Computed values

Task: estimate the BEEF-vdW result for O4WY (Cmmm, no. 65) (-3% equibiaxial strain in (001)).
Answer: electronic density of states near the Fermi level (within about 0.2 eV) 0.434 states/eV per atom, energy difference ΔE with respect to the unstrained lattice 21.43 meV per atom and mean biaxial stress (tension positive) -8.636 GPa

Task: estimate the hybrid DFT (HSE06) result for LiAlI4 (I-4) (-1% biaxial strain in the (100) plane).
Answer: volume 43.1 Å³/atom

Task: estimate the rVV10 result for In2TeS4 (C2/m) (-1.5% biaxial strain in the (001) plane) (remark: without LO-TO splitting).
Answer: highest Γ-point phonon frequency 329 cm-1

Q: What does DFT-PBEsol give for rhombohedral aluminum carbide (R-3m, no. 166) (-1% equibiaxial strain in (10-10))?
A: The volume is 11.3 Å³/atom.
Measurements on unstrained Al4C3 (R-3m) find a volume of 11.42 Å³/atom (diffraction).

Q: What does DFT (LDA) give for B2Ba2CdO6 (C2/m, no. 12)?
A: The E_form is -2.81 eV per atom.

Q: What does optB88-vdW give for IrKS2 (P-3m1, no. 164)?
A: The elastic stiffness coefficient c13 is 42.79 GPa, the elastic stiffness coefficient c33 is 120.0 GPa, the elastic stiffness coefficient c44 is 36.64 GPa, the Voigt-Reuss-Hill Poisson ratio ν_VRH is 0.273, the polycrystalline P-wave velocity is 4.733 km/s and the polycrystalline shear wave velocity is 2.643 km/s.

Q: What does r²SCAN+D3(BJ) give for AgAu2Sn2 (P-3m1, no. 164)?
A: The E_form is -0.06 eV per atom.

Task: estimate the hybrid DFT (HSE06) result for AlB2GaO7Sr (R3, no. 146) (+3% equibiaxial strain in (0001)).
Answer: a 5.066 Å, c 23.99 Å, density ρ 2.969 g/cm3, average distance from each atom to its closest neighbor 1.559 Å, shortest B–neighbor distance in the first coordination shell 1.378 Å and longest center-to-vertex distance in the B coordination polyhedron 1.380 Å

Task: estimate the PET-OMat-S (machine-learned potential) result for CoAuIn (Imma) (remark: without LO-TO splitting).
Answer: highest Γ-point phonon frequency 245 cm-1

Task: estimate the DFT-PBEsol result for RbKAgSb (Ama2) (remark: doubtful).
Answer: mean high-frequency relative permittivity 7.280 and directionally averaged long-wavelength refractive index 2.698

Q: What does DFT-PBEsol give for OsTi3 (Immm, no. 71)?
A: The lowest optical phonon frequency at Γ (imaginary shown as negative) is 152.5 cm-1.

Task: estimate the rMS-RPBEl result for HfCrSi2C4 (P3m1) (on the lattice of HfTaSi2C4).
Answer: calculated E_gap 0.34 eV

Q: What does PET-MAD-S 1.6 (machine-learned potential) give for Mg3O4Zn (P4/mmm, no. 123) (uniaxially strained by -3% along [100])?
A: The energy difference ΔE with respect to the unstrained lattice is 8.507 meV per atom and the uniaxial tensile stress (negative in compression) is -9.966 GPa.

Task: estimate the SevenNet-l3i5 (machine-learned potential) result for Ba2AgCuTe2F2 (P-4m2) (at 1 GPa).
Answer: volume 24.1 Å³/atom

Task: estimate the HSEsol result for MnCo (Pmma) (+0.5% biaxial strain in the (001) plane) (remark: without LO-TO splitting).
Answer: highest Γ-point phonon frequency 328 cm-1

Task: estimate the DFT-PBEsol result for InTi (Pmma, no. 51).
Answer: electronic density of states near the Fermi level (within about 0.4 eV) 1.097 states/eV per atom, unscreened plasma energy averaged over polarisation directions 3.416 eV and direction-averaged ρλ 12.98 10⁻¹⁶ Ω m²

Task: estimate the PET-OMAD-S (machine-learned potential) result for MgPd2Zn (Fm-3m, no. 225).
Answer: volume 14.5 Å³/atom

Q: What does optPBE-vdW give for rhombohedral beta-CCuNS (+2% strain along the [11-20] axis, no transverse cell relaxation)?
A: The energy difference ΔE with respect to the unstrained lattice is 0.881 meV per atom and the uniaxial tensile stress (negative in compression) is 0.966 GPa.

Task: estimate the DFT-PBEsol result for CuNV3 (Pm-3m, no. 221) (keeping the Co3CuN lattice).
Answer: lowest optical phonon frequency at Γ (imaginary shown as negative) 206.0 cm-1

Task: estimate the DFT-PBEsol result for AsBCa3O3 (P63/mmc, no. 194).
Answer: electron band mass 0.26 mₑ

Q: What does DFT (r2SCAN) give for C4Nb2TaW (Cm, no. 8)?
A: The E_form is -0.25 eV per atom.

Task: estimate the DFT-PBEsol result for SrZnC2O6 (R-3).
Answer: electron band mass 0.96 mₑ

Q: What does TASK give for InY2Zn (Fm-3m, no. 225) (+1.5% equibiaxial strain in (110))?
A: The electronic density of states near the Fermi level (within about 0.2 eV) is 0.561 states/eV per atom and the mean Fermi velocity ⟨v_F⟩ is 4.711 10⁵ m/s.

Task: estimate the DFT (r2SCAN) result for CuPt2Zn (Fm-3m, no. 225).
Answer: electronic density of states near the Fermi level (within about 0.2 eV) 0.159 states/eV per atom, mean Fermi velocity ⟨v_F⟩ 10.75 10⁵ m/s, unscreened plasma energy averaged over polarisation directions 5.917 eV and direction-averaged ρλ 14.99 10⁻¹⁶ Ω m²

Q: What does DFT (r2SCAN) give for Pb2Sn2CdTe5 (P3m1)?
A: The density ρ is 6.715 g/cm3, the average distance from each atom to its closest neighbor is 3.014 Å, the a is 4.555 Å, the c is 19.30 Å and the Cd-site bond length averaged over the 2 nearest neighbours is 2.840 Å.

Q: What does DFT-PBEsol give for Au3PdZr2 (P4mm, no. 99)?
A: The volume is 17.9 Å³/atom.

Q: What does DFT-PBEsol give for SnTaV2 (Cmcm, no. 63) (-2.25% biaxial (001) strain at constant perpendicular cell length)?
A: The lowest optical phonon frequency at Γ (imaginary shown as negative) is 92.60 cm-1.

Task: estimate the OFR2 result for CoCrFeSn (F-43m, no. 216) (remark: doubtful: the cells may be in different spin or electronic states, so their differences needn't come from the stated change).
Answer: net magnetization 1.69 Bohr magnetons per atom

Q: What does DFT-PBEsol give for Ge4PbS2SnTe4 (Cm, no. 8) (-1.5% equibiaxial strain in (001))?
A: The calculated smallest valence-to-conduction band gap at the same k-point is 0.236 eV.

Task: estimate the DFT-PBEsol result for AuCa2Zn3 (R-3m, no. 166).
Answer: electronic density of states near the Fermi level (within about 0.2 eV) 0.526 states/eV per atom, G_H 31.68 GPa, VRH-averaged elastic modulus E 81.85 GPa, elastic stiffness coefficient c11 107.8 GPa, elastic stiffness coefficient c12 43.63 GPa and elastic stiffness coefficient c13 43.96 GPa

Task: estimate the hybrid DFT (HSE06) result for GePt2SiTi2 (R3m, no. 160) (uniaxially strained by -2.25% along [0001]).
Answer: calculated E_gap 1.55 eV

Q: What does DFT-PBEsol give for AsNa2PS4 (P1, no. 1)?
A: The bulk modulus is 19 GPa.